We ran r2SCAN+U on ZnFeNpO6 [P-31c] and found that its volume is 11.5 Å³ per atom.

We ran r²SCAN on GdTbO2S [P3m1] and found that its volume is 16.9 Å³ per atom.

When Zr2Fe [Pnma] is calculated with r²SCAN, the volume is 19.1 Å³ per atom. In experiments on Zr2Fe (I4/mcm), the volume is 19.01 Å³/atom (diffraction).

We ran r2SCAN+rVV10 on C14H14CdN2O5S2 [C2/c] and found that its volume is 10.4 Å³ per atom.

We ran r²SCAN on Hf2N [R-3m] and found that its volume is 15.5 Å³ per atom.

When NaPrCu2F8 [I422] is calculated with r²SCAN, the volume is 13.1 Å³ per atom.

When KAlH4 [I41/a] is calculated with r²SCAN, the volume is 15.0 Å³ per atom. In experiments on it, the volume is 15.62 Å³/atom (diffraction).

We ran r²SCAN on Y2NiZn3 [Pmm2] and found that its volume is 19.2 Å³ per atom.

We ran r²SCAN on Hf4IrPd3 [Pm] and found that its volume is 18.4 Å³ per atom.

We ran r²SCAN on Li4Be3(PO4)3I [P-43n] and found that its volume is 11.8 Å³ per atom.

We ran r2SCAN+rVV10 on ZnRu(NH3)4(NO)(OH)Cl4 [Cmc21] and found that its volume is 11.2 Å³ per atom.

We ran r2SCAN+rVV10 on ordered RbSe1.25S0.75 [C2/m] and found that its volume is 33.5 Å³ per atom.

When Na2BaTiO4 [I-42m] is calculated with r²SCAN, the volume is 15.2 Å³ per atom.

When Ti4CuC2S [P-6m2] is calculated with r²SCAN, the volume is 12.7 Å³ per atom.

We ran r²SCAN on K2LiMnH6 [P-3m1] and found that its volume is 13.4 Å³ per atom.

When Gd4CoAt5 [P-1] is calculated with r2SCAN+rVV10, the volume is 35.8 Å³ per atom.

When CaMn2SbO4 [C2/c] is calculated with r2SCAN+U, the volume is 13.4 Å³ per atom.

When Cs2NaNpF6 [Fm-3m] is calculated with r2SCAN+U, the volume is 19.6 Å³ per atom.

We ran r²SCAN on Pd6Pt2Bi [C2/m] and found that its volume is 15.9 Å³ per atom.

We ran r2SCAN+rVV10 on CaPb5Te6 [C2/m] and found that its volume is 33.9 Å³ per atom.

We ran r²SCAN on Ca3Au3Zn [C2/m] and found that its volume is 23.8 Å³ per atom.

We ran r²SCAN on VAlGe [P4/nmm] and found that its volume is 15.4 Å³ per atom.

When CrPoCl [Pmmn] is calculated with r2SCAN+rVV10, the volume is 25.9 Å³ per atom.

When Tl6NpCl12 [P-1] is calculated with r2SCAN+U, the volume is 33.8 Å³ per atom.